Calculated properties

GeSbSe in Pnna, #52, +0.75% biaxial strain parallel to (001) by PET-OMAD-S+D3(BJ) (machine-learned potential) => V/N 26.7 Å3/atom
tantalum in Fm-3m, #225 by PBE => V/N 18.8 Å3/atom; vs experiment: Ta (P-421m): volume 18.44 Å³/atom (295 K, diffraction)
orthorhombic platinum silicide in Pnma, #62 by PET-MAD-S 1.6 (machine-learned potential) => V/N 15.2 Å3/atom; vs experiment: volume 14.95 Å³/atom (diffraction)
Ti2CoAl3 in P4mm, #99, 2.5 GPa by WC => V/N 14.3 Å3/atom
tetra-auricupride (AuCu) by PBE => V/N 15.0 Å3/atom; vs experiment: volume 14.39 Å³/atom (diffraction)
RuMoN2 in P-3m1, #164 by MACE-MPA-0 (machine-learned potential) => V/N 9.8 Å3/atom
Zn2SSe in P3m1, +0.75% biaxial strain in the (0001) plane by PET-MAD-S 1.6 (machine-learned potential) => V/N 21.4 Å3/atom
HfTaMoC3 in P-3m1, #164, 10 GPa by MACE-MPA-0 (machine-learned potential) => V/N 11.1 Å3/atom
KSb2 in Fd-3m, #227 by r2SCAN => V/N 32.3 Å3/atom
Co3NiCu3Zn in P-6m2 by PET-OMat-S (machine-learned potential) => V/N 11.5 Å3/atom
NbW in Cmme, #67 by PBEsol => V/N 16.6 Å3/atom
GaAlP2 in P-4m2, #115 by GFN1-xTB (tight binding) => V/N 21.9 Å3/atom
In2GaSb3 in P3m1, +2% biaxial strain in the (0001) plane by LDA => V/N 32.7 Å3/atom
A15 niobium-germanium, -2% biaxial strain parallel to (110) by LDA => V/N 15.9 Å3/atom; vs experiment: unstrained Nb3Ge (Pm-3n): volume 17.25 Å³/atom (diffraction)
CuPt-ordered InGaSb2, 8 GPa by MACE-MPA-0 (machine-learned potential) => V/N 28.8 Å3/atom
Ba2CuSe3 in P-6 by SevenNet-l3i5 (machine-learned potential) => V/N 39.8 Å3/atom